## MgI₂ (space group Fd3̄m)
PBEsol's harmonic phonons, and in part a learned potential's expansion of a structure that it relaxed and DFT didn't results
zero-point shift of the gap: -132 meV
shift of the gap at 300 K from the static crystal's: -252 meV
change of the gap with temperature near 300 K: -0.603 meV/K

## Na₂CO₃ (space group C2/m)
r²SCAN results
density: 2.61 g/cm³
energy above competing phases: -234 meV/atom
cohesive energy: 4.92 eV/atom
observed: density = 2.533 g/cm³, cohesive energy = 2809.5 kJ/mol (enthalpy of atomisation at 298 K)

## NaCaSb (space group P6̄2m)
r²SCAN results
formation energy: -0.96 eV/atom

## 1144-type KCaFe₄As₄
PBE results
theoretical band gap: 0.00 eV
observed: band gap = 0 eV (1144 type, a metal, no gap)

## CdCl₂ (space group R3̄m)
HSE06 results
theoretical band gap: 4.85 eV
observed: band gap = 6.4 eV (single crystal, near-normal-incidence reflectance)

## Sc₂Ni₃Si (space group P6₃/mmc)
PBE results
shear modulus: 76 GPa
Young's modulus: 193 GPa

## LiGdW₂O₈ (space group P2/c)
HSE06 results
theoretical band gap: 5.04 eV

## half-Heusler LaPtBi
HSE06 results
theoretical band gap: 0.00 eV

## Pd5Pt4Pb (space group Cmmm)
PBE results
density: 15.59 g/cm³
cohesive energy: 4.46 eV/atom
states at Fermi level: 1.62 per eV per atom

## LiNi₇ (space group Fm3̄m)
PBE results
formation energy: -0.03 eV/atom

## NiZr₄S₈ (space group P2₁/m)
PBEsol+DMFT at 600 K with a fixed double counting results
magnetic ions' share of the states at the poorer edge of the gap by DMFT, taken as 0 if there is no gap or a wide band sets it: 0.0 %

## Ca2PbIrO6 (space group R3)
r²SCAN results
density: 7.07 g/cm³
energy above competing phases: 40 meV/atom
cohesive energy: 5.04 eV/atom

## K2CoVO4(OH) (space group Ama2)
HSE06 results
band gap by HSE06: 4.03 eV

## LuHf₂B₆ (space group P6/mmm)
r²SCAN results
theoretical band gap: 0.00 eV

## CsAgLaBrCl₄ (space group Ima2)
r2SCAN+rVV10 results
density: 4.37 g/cm³
cohesive energy: 3.96 eV/atom

## Pd₂OCl₂ (space group I4₁/amd)
PBE results
volume: 20.9 Å³/atom

## Ti₆WB₂ (space group Cmmm)
r²SCAN results
net magnetic moment: 0.00 μB/atom

## TiTaOs₂ (space group Pmma)
PBE results
volume: 15.5 Å³/atom

## TlTcO4 (space group I41/a)
r²SCAN results
electronic permittivity by r2SCAN: 3.91

## La₂CrMoO₆ (space group R3̄)
r²SCAN results
largest atomic moment: 2.27 μB
magnetisation: 0.00 T
lead of parallel spins over the best other order: -121 meV per magnetic atom

## NaLiSi₃O₇ (space group C222₁)
an optimally tuned hybrid results
theoretical band gap: 8.60 eV

## Rb₂TcOBr₄ (space group P4/mmm)
r2SCAN+rVV10 results
volume: 29.9 Å³/atom

## TaNF (space group P4/nmm)
r²SCAN results
density: 9.37 g/cm³
energy above competing phases: 168 meV/atom
cohesive energy: 6.55 eV/atom
states at Fermi level: 0.20 per eV per atom

## AlTiBO5 (space group P21)
r²SCAN results
net magnetic moment: 0.00 μB/atom